* Ir: r²SCAN volume 14.3 Å³ per atom [measured: volume 14.15 Å³/atom (diffraction)]
* ZnMnF4 (No. 1): HSE (remark: not the ground state) energy of formation -2.70 eV per atom
* CrSn2Te2F2 (No. 115): HSEsol (remark: not the ground state) calculated band gap 0.00 eV
* AlGa3N2As2 (No. 6), +2% biaxial strain in the (001) plane, other dimensions held: HSE calculated band gap 0.00 eV
* Ni5CoO8 (No. 216): mBEEF (remark: doubtful: it includes the strain energy of another functional's geometry) energy of formation -1.09 eV per atom
* W2AlLiO8 (No. 164): HSE calculated smallest direct gap 6.182 eV, median energy of the optical transitions 10.40 eV
* PtNiCoTa (No. 216): GGA-PBEsol lowest optical phonon at the zone centre (negative if imaginary) 127.3 cm⁻¹
* Ga4Tl4SeSTe6 (No. 6): DFT-LDA (remark: doubtful: it includes the strain energy of another functional's geometry) energy of formation -0.25 eV per atom
* VPb2 (P6222): AM05 (remark: not the ground state) net moment 0.93 μB per atom
* Au4Ge (No. 125): rMS-RPBEl density of states within about 0.2 eV of the Fermi level 0.229 states/eV per atom
* PbPt10Ge (No. 47), on the lattice of Pt10SnPb: HSE calculated band gap 0.00 eV
* NiPtGeSi (No. 99): PET-OMat-S (machine-learned potential) energy of formation -0.33 eV per atom